DFT results

SnPBr (space group P3m1)
functional: PBE+D3(BJ)
ΔH_f: -0.27 eV atom⁻¹

GeC3O8 (space group C2)
functional: optB88-vdW
electron effective mass m*: 0.85 m_e

Ba2PdO3 (space group Immm), +3% biaxial strain in the (001) plane
functional: MACE-MPA-0 (machine-learned potential)
volume per atom: 18.9 Å³/atom
measured: unstrained Ba2PdO3 (Immm): volume 17.39 Å³/atom (diffraction)

theta-TaN (space group P-6m2)
functional: AM05
density of states within about 0.2 eV of the Fermi energy: 0.035 states/eV per atom

RuTa2NbO8 (space group Cmmm)
functional: MACE-MPA-0 (machine-learned potential)
incompressibility: 209 GPa

Co3Pd2Ni3 (space group Pm), +2% biaxial strain in the (001) plane
functional: r2SCAN+rVV10
total magnetic moment per atom: 1.11 μ_B/atom

AgSbAsI (space group Pmc21)
functional: PET-OMAD-S (machine-learned potential)
remark: doubtful: it relaxed to a cell whose proportions differ from the given one's by over 8%
incompressibility: 22 GPa

cubic Ag2O
functional: LDA+U
volume per atom: 16.6 Å³/atom
measured: volume 17.50 Å³/atom (diffraction)

WGeSi (space group I4mm)
functional: PBE
a-axis length: 3.287 angstrom
c lattice constant: 8.081 angstrom
mass per unit volume: 10.82 g/cm^3
mean NN distance: 2.648 angstrom

θ-Ni2Si (space group P63/mmc)
functional: PBE
density of states within about 0.2 eV of the Fermi energy: 0.574 states/eV per atom

Al7As4Sb3 (space group R3m), -3% biaxial strain in the (0001) plane
functional: PBE
theoretical band-gap energy: 0.42 eV
measured: Al7As4Sb3 (alloy, F-43m): band gap 1.64 eV (film, photocurrent spectrum)

GeSn3 (space group P-4m2)
functional: PET-MAD-S 1.6 (machine-learned potential)
single-crystal elastic constant C44: 26.93 GPa